Simulation summary

| formula | symmetry | system | theory | remark | result | measured |
|---|---|---|---|---|---|---|
| As$_2$GaIn$_3$P$_2$ | Cm, no. 8 | uniaxially strained by +1% along [010], zero transverse strain | DFT-r2SCAN | - | ⟨d$_{NN}$⟩ 2.492 Å; smallest first-neighbour distance of indium 2.554 Å; first-shell In bond distance (max.) 2.649 Å | - |
| BiSbTe$_3$ | C2/m, no. 12 | - | rVV10 | - | volume per atom 35.1 Å3/atom | - |
| AsInPSb | Pmm2, no. 25 | -1.5% equibiaxial strain in (010) | DFT-PBE | - | volume per atom 23.9 Å3/atom | - |
| realgar (AsS) | P2$_1$/c, no. 14 | +3.6% [010]/[001] shear strain | r2SCAN+D3(BJ) | - | electron effective mass 0.82 m₀ | - |
| α-MgPd$_3$ | - | - | DFT-PBEsol | - | electronic DOS in a window of about ±0.2 eV centered on the Fermi energy 0.883 states/eV per atom | - |
| tetragonal O$_3$W | P4/nmm, no. 129 | - | HSE03 | - | calculated electronic band gap 1.41 eV | O3W (P21/c): band gap = 2.6 eV (n-type) |
| ZrGeSiO6 | P2 | - | DFT-PBE | doubtful | hole effective mass (harmonic mean over directions) 2.690 m₀ | - |
| rock-salt SnS | Fm-3m | - | DFT-PBEsol | - | cell length a 5.739 Å; volumetric mass density 5.299 g/cm3; ⟨d$_{NN}$⟩ 2.869 Å | a = 5.8 Å (NaCl type, 298 K); SnS (orthorhombic, Pnma): density = 5.22 g/cm³ (298 K) |
| hexagonal ReB2 | P63/mmc | +2% uniaxial strain along [1-100] | DFT-PBEsol | - | volume per atom 9.2 Å3/atom | unstrained ReB2 (P63/mmc): volume = 9.08 Å³/atom (diffraction) |
| SrAl2ZrO6 | P4/mmm | at 6 GPa | DFT-r2SCAN | - | calculated minimum vertical band gap 2.773 eV | - |
| LaP$_2$Pd$_2$ | I4/mmm, no. 139 | - | PET-OMat-S (machine-learned potential) | - | E$_f$ -1.02 eV per atom | - |
| NiO$_2$Zn | P1, no. 1 | - | r2SCAN+rVV10 | - | total magnetic moment per atom 0.00 μ_B/atom | - |
| TiZr2NbSi4 | Pmmm | -1.2% biaxial strain in the (001) plane | DFT-PBEsol | - | first-shell Si bond distance (max.) 3.040 Å; out-of-plane strain ε$_⊥$ for the (001) orientation 1.177 % | - |
| Mo$_2$Si$_2$Zr | I4/mmm, no. 139 | - | SevenNet-l3i5 (machine-learned potential) | - | lowest zone-centre optic mode frequency (negative when imaginary) 101.8 cm-1 | - |
| hexagonal-diamond Ge | P63/mmc | -1.5% uniaxial strain along [11-20] | DFT-r2SCAN | - | strain energy 2.373 meV atom⁻¹; stress along the uniaxial loading direction (positive for tension) -2.209 GPa | - |
| Cd$_2$O$_6$SnTi | R3, no. 146 | +2% equibiaxial strain in (0001) | DFT-HSE06 | - | calculated electronic band gap 3.56 eV | - |